Sr2CuAgF8 [Fmmm, orthorhombic] by r2SCAN+D3(BJ) (remark: doubtful: it includes the strain energy of another functional's geometry) -> excess enthalpy over a mechanical mixture of I4/mcm SrAgF4 and I4/mcm SrCuF4 -16.50 meV per atom
MoFe5 [C2/m, monoclinic], with the lattice vectors of MoCr5 by r²SCAN (remark: doubtful) -> density of electronic states g(E) within roughly 0.2 eV on either side of the Fermi level 0.562 states/eV per atom, spin polarization ratio near the Fermi energy 13.97 %, largest on-site spin moment 2.698 μ_B
MgLa2FeO6 [R-3, rhombohedral] by HSE06 (remark: doubtful) -> theoretical VBM–CBM gap 3.2 eV
ScCo2Sn [Fm-3m, cubic] by PBEsol -> V/N 14 A^3/atom; vs observed: volume 14.81 Å³/atom (diffraction)
ScZnPO [R-3m, rhombohedral] by MACE-MPA-0+D3(BJ) (machine-learned potential) (remark: without LO-TO splitting) -> highest Γ-point phonon frequency 480 1/cm
Na2PbSe2 [P-3m1, trigonal] by TASK -> electron effective mass 0.36 m0
Rb2NaRhI2Br4 [C2/m] by optB88-vdW -> V/N 35 A^3/atom
ZrCu2Hg [Fm-3m, cubic] by r2SCAN+SOC -> formation energy -0.2 eV atom⁻¹
Al3PAsSb [Cm, monoclinic] by DD-RSH-CAM -> theoretical VBM–CBM gap 1.5 eV
Ti2Ir [I4/mcm, tetragonal] by PET-MAD-S 1.6 (machine-learned potential) (remark: doubtful: the cell is unstable against strain in DFT) -> elastic modulus C44 18.03 GPa, ν (Hill average) 0.418
CsMg4P2As [P4/mmm, tetragonal] by HSE06 -> theoretical VBM–CBM gap 1.9 eV
PdAuCuIn [F222, orthorhombic] by PBEsol -> length of lattice vector a 5.689 angstrom, length of lattice vector b 5.665 angstrom, c lattice constant 7.779 angstrom, D_calc 12.76 g/cc, avg. NN distance r_NN 2.795 angstrom, average distance from Pd to its 12 nearest neighbors 2.809 angstrom
Hg3S2Te [Imm2, orthorhombic] by LDA -> V/N 28 A^3/atom
Sc2S3 [P-3m1, trigonal] by r2SCAN+rVV10 -> V/N 22 A^3/atom
CaMgInZn3 [I4/mmm, tetragonal] by PET-OMAD-S (machine-learned potential) -> V/N 20 A^3/atom
Zr2N [I4_1/amd, tetragonal], (001) biaxial strain, ε = +1.5% by r²SCAN -> strain component in the direction normal to (001) -1.118 %
Mo2PtRh [Pmm2, orthorhombic] by PBEsol -> lowest ω_opt(Γ) (< 0 if imaginary) 121.3 1/cm, λ_e-ph 0.316, mean free path l_e of conduction electrons at 300 K 9.341 nm
1T-HfSe2 by rev-vdW-DF2 -> lowest ω_opt(Γ) (< 0 if imaginary) 94.29 1/cm
Bi2OSe2 [C2/m, monoclinic] by SevenNet-0+D3(BJ) (machine-learned potential) (remark: without LO-TO splitting) -> highest Γ-point phonon frequency 460 1/cm
ordered ZnSe0.75Te0.25 [R3m, rhombohedral] by PET-OMat-S (machine-learned potential) -> elastic modulus C44 21.92 GPa, ν (Hill average) 0.287, speed of sound (longitudinal, polycrystalline) 4.053 km/s, isotropic aggregate V_S 2.217 km/s, Debye temperature from elastic constants 251.4 K
Rb4SeS5 [Cm] by TM -> formation energy -0.9 eV atom⁻¹
IrTeI [P3m1, trigonal] by r2SCAN0 -> theoretical E_g^dir 2.614 eV
BaMgPd2Ag2 [P-3m1, trigonal] by rSCAN -> density of electronic states g(E) within roughly 0.2 eV on either side of the Fermi level 0.385 states/eV per atom
MgAl2O4 spinel [Fd-3m, cubic], ε_[111] = -1.5%, uniaxial by rigid-ion Morse (force field) -> V/N 9 A^3/atom; vs observed: unstrained MgAl2O4 (Fd-3m): volume 9.87 Å³/atom (diffraction)
NbPd [Pmma, orthorhombic] by PBEsol (remark: without LO-TO splitting) -> highest Γ-point phonon frequency 219 1/cm
ZnSiAsSb [Cc, monoclinic] by r²SCAN -> V/N 24 A^3/atom
KRb3SeTe [R3m] by mBEEF -> formation energy -1.2 eV atom⁻¹
CaS2 [Immm, orthorhombic], with the lattice vectors of BaS2 by B3PW91 -> theoretical E_g^dir 3.374 eV
BaCaSiS4 [P2_1/m, monoclinic] by AM05 -> electron effective mass 0.80 m0
AgAlSiO4 [I-4, tetragonal] by MACE-MPA-0 (machine-learned potential) -> formation energy -2.5 eV atom⁻¹
Al4CO4 [Cmc2_1, orthorhombic], ε_[010] = -1%, uniaxial by HSE06 -> theoretical VBM–CBM gap 5.2 eV
ordered Cd0.5Hg0.25Zn0.25Se [Pmm2, orthorhombic] by MACE-MPA-0 (machine-learned potential) -> bulk modulus B 43 GPa